X2-scandium oxyorthosilicate was studied in DFT (r2SCAN), where its length of lattice vector a equals 13.70 Å, its cell length b equals 6.436 Å and its unit-cell parameter c equals 9.978 Å.
Within DFT (r2SCAN), Hf3PAs in Cmcm is found to have a length of lattice vector a of 3.550 Å, a cell length b of 12.17 Å, a unit-cell parameter c of 8.988 Å, a density ρ of 10.97 g/cm^3, a mean nearest-neighbor separation of 2.573 Å and an average bond length from Hf to its 4 closest atoms of 2.638 Å.
Within DFT (r2SCAN), an As(Si) center (site 9 of 9) in Ge7Si9 in Cm (1 out of 27) (remark: doubtful: the k-mesh, or the interpolation on it, may be too coarse) is found to have a length of lattice vector a of 13.00 Å, a cell length b of 3.935 Å and a unit-cell parameter c of 13.50 Å.
Within DFT (r2SCAN), a Mo(Nb) center (site 1 of 2) in ZrNb2WN4 in P3m1 (1 out of 8) is found to have a length of lattice vector a of 2.966 Å, a unit-cell parameter c of 11.31 Å, an average bond length at the dopant site (6 nearest neighbors) of 2.180 Å and a relative change in volume per atom of -0.352 %.
Within rVV10, an I(Se) center (site 6 of 8) in TiVSn2Se8 in P1 (1 out of 16) is found to have a length of lattice vector a of 3.763 Å, a cell length b of 6.788 Å, a unit-cell parameter c of 12.56 Å, an average bond length at the dopant site (3 nearest neighbors) of 2.974 Å and a relative change in volume per atom of 3.276 %.
La3SnSb2 in Immm was studied in DFT (r2SCAN), where its length of lattice vector a equals 4.569 Å, its cell length b equals 6.556 Å and its unit-cell parameter c equals 14.18 Å.
HfIrGa5 in P4/mmm was studied in DFT (r2SCAN), where its length of lattice vector a equals 4.218 Å and its unit-cell parameter c equals 6.622 Å.
Within DFT (r2SCAN), NaBaBO3 in C2/m is found to have a length of lattice vector a of 9.569 Å, a cell length b of 5.561 Å and a unit-cell parameter c of 6.154 Å. As measured, it has a = 9.561, b = 5.561, c = 6.173 Å (diffraction, on the paper's own axes).
Sc8C3NS3 in R-3m was studied in DFT (r2SCAN), where its length of lattice vector a equals 6.803 Å and its unit-cell parameter c equals 17.55 Å.
CaTi4O8 in R-3m was studied in DFT (r2SCAN), where its length of lattice vector a equals 5.892 Å and its unit-cell parameter c equals 16.83 Å.
NiAs-type SnCu was studied in DFT (r2SCAN), where its length of lattice vector a equals 4.141 Å and its unit-cell parameter c equals 5.004 Å. As measured, it has a = 4.198, c = 5.096 Å (NiAs type, 298 K).
W substituting for Si in CsCl-type RuSi in Pm-3m (1 in 16) was studied in DFT (r2SCAN), where its length of lattice vector a equals 2.933 Å, its average bond length at the dopant site (8 nearest neighbors) equals 2.570 Å and its relative change in volume per atom equals 1.943 %.
Sn substituting for Ga in CsGaS3 in P21/c (1 in 8) was studied in DFT (r2SCAN), where its length of lattice vector a equals 7.607 Å, its cell length b equals 12.79 Å, its unit-cell parameter c equals 6.527 Å, its average bond length at the dopant site (4 nearest neighbors) equals 2.577 Å and its relative change in volume per atom equals 2.137 %.
Se substituting for Ni (site 2 of 2) in La4Ni3O8 in I4/mmm (1 in 6) was studied in DFT (r2SCAN), where its length of lattice vector a equals 3.992 Å, its unit-cell parameter c equals 26.21 Å, its average bond length at the dopant site (4 nearest neighbors) equals 2.051 Å and its relative change in volume per atom equals 2.717 %.
A Cl(I) center (5-fold site) in Cs3LaI6 in P4_2/m (1 out of 24) was studied in hybrid DFT (HSE06), where its length of lattice vector a equals 10.76 Å, its unit-cell parameter c equals 8.914 Å, its average distance from the dopant atom to the nearest neighboring atom equals 2.733 Å and its relative change in volume per atom equals -0.549 %.
Within DFT (r2SCAN), an Y(La) center in LaGe2TaO8 in I-4 (1 out of 4) is found to have a length of lattice vector a of 4.913 Å, a unit-cell parameter c of 11.06 Å, an average bond length at the dopant site (8 nearest neighbors) of 2.332 Å and a relative change in volume per atom of -1.611 %.